Calculated properties

NiIr2HfSi4 (space group Pm) by PBEsol -> computed bandgap energy 0.00 eV
Ca2CuO3 (space group Immm), +2.4% shear strain between [001] and [100] by SevenNet-l3i5 (machine-learned potential) -> strain energy per atom 0.945 meV atom⁻¹, shear stress σs 0.985 GPa
Al2InSb3 (space group P3m1), under an applied pressure of 4.5 GPa by MACE-MPA-0+D3(BJ) (machine-learned potential) (remark: without LO-TO splitting) -> highest optical phonon frequency at Γ 334 1/cm
silica (SiO2) (space group C2) by PET-OMat-S+D3(BJ) (machine-learned potential) -> mean atomic volume 17.2 A^3/atom; vs experiment: SiO2 (P3121): volume = 12.58 Å³/atom (diffraction)
tetragonal perovskite SRO (space group I4/mcm), +1% (110) biaxial strain by PBEsol -> computed bandgap energy 0.00 eV; vs experiment: unstrained SrRuO3 (phase not stated): band gap = 0 eV (metallic, no gap)
wurtzite aluminum nitride, +2.4% (11-20) biaxial strain by GW (G0W0@PBE) -> computed direct gap Eg,dir 5.487 eV; vs experiment: unstrained AlN (P63mc): band gap = 6.0 eV (direct)
WHfN2 (space group C2/m) by PBEsol -> average DOS within approximately ±0.4 eV of the Fermi level 0.322 states/eV per atom
ZnCs2S2 (space group Ibam) by LDA -> length of lattice vector a 6.993 Å, cell length b 13.52 Å, lattice constant c 6.221 Å, mass per unit volume 4.465 g cm⁻³, mean nearest-neighbour distance 2.761 Å, shortest Cs–neighbor distance in the first coordination shell 3.387 Å